DFT results

Crystal, Space group, System, Theory, Remark, Result, measured
Sb₄O₅Br₂, P2₁/c, "neutral Hᵢ, pure-element reservoirs, 44-atom supercell", r²SCAN-L, doubtful: it includes the strain energy of another functional's geometry, formation energy 1.46 eV, -
AgIn2, Fm-3m, -, PBEsol, doubtful, density of states within about 0.4 eV of the Fermi level 0.341 states/eV per atom, -
TlAlMo2O8, P-3m1, "neutral Mo vacancy, 36-atom cell", r2SCAN, -, mean outward shift of the defect site's first shell of neighbours -0.300 Å; largest shift of a host atom 1.045 Å, -
CaB₂H₈, P4₂/m, "Y(Ca), 1 of 4 replaced", PBEsol, -, net spin moment of the cell 1 μB; largest spin moment on one atom 0.230 μB, -
MgTaVO₆, Cm, -, PBEsol, -, calculated band gap 2.41 eV, -
HfPt3Se8, C2/m, -, rVV10, -, calculated band gap 0.00 eV, -
NbMoSn2S8, Pmm2, "Ga substituting for Sn (site 2 of 2), 1 in 4", BEEF-vdW, -, substitution energy 0.40 eV, -
In₂Ga₄P₃Sb₃, P3m1, "neutral v(P) (next to 1 Ga and 3 In), pure-element reservoirs, 48-atom supercell", SevenNet-0 (machine-learned potential), -, formation energy 1.64 eV, -
MoNi2, Cmcm, "(001) surface, 6.2 Å film", MS1, -, work function 4.87 eV, -
Bi4As3, R-3m, "neutral Bi vacancy (6-fold site), 28-atom cell", HISS, -, density of states within about 0.4 eV of the Fermi level 0.433 states/eV per atom, -
K₂PbZrTe₄, P2/m, "neutral Pb(Te) (next to 3 K, 1 Pb and 2 Zr), pure-element reservoirs, 32-atom supercell", PET-MAD-S 1.6 (machine-learned potential), -, formation energy 2.87 eV, -
MnCo₄Ni₄, I4/mmm, "(100) facet, film thickness 3.7 Å", HSE06, -, calculated band gap 0.00 eV, -
Mo2Si5C7, R3m, "In substituting for Mo (site 2 of 2), 12.5% In", r2SCAN, -, density of states within about 0.4 eV of the Fermi level 0.222 states/eV per atom, -
Ge₂S₃Se, Cm, "P(S) (site 2 of 3), with 16.7% phosphorus", r²SCAN+D3(BJ), -, net spin moment of the cell 1 μB; largest spin moment on one atom 0.421 μB, -
spinel cadmium aluminate, -, -, r2SCAN, -, formation energy -2.74 eV/atom, "formation enthalpy = -1917 kJ/mol, or -2.838 eV/atom (298 K, Kubaschewski's thermochemical tables)"
In3Al3N5P, Cm, "Si substituting for Al (site 2 of 3), 1 in 9", BEEF-vdW, -, calculated gap between filled and empty levels 0.000 eV, -